Formula & Space group & System & Method & Atomic volume [A^3/atom] & observed \\
\hline
V3Mn3Sn2 & Pm, #6 & at a pressure of 7.5 GPa & GGA-PBEsol & 13.4 & - \\
ZrTi3O8 & C222 & +1.5% uniaxial strain along [001] & GFN1-xTB (tight binding) & 10.9 & - \\
2H-WS2 & - & -1.5% [11-20] uniaxial strain & r2SCAN+D3(BJ) & 17.8 & unstrained WS2 (P63/mmc): volume = 17.68 Å³/atom (diffraction) \\
Nb2CoAlS2 & Pm, #6 & -1% [100] uniaxial strain & GGA-PBE & 15.3 & - \\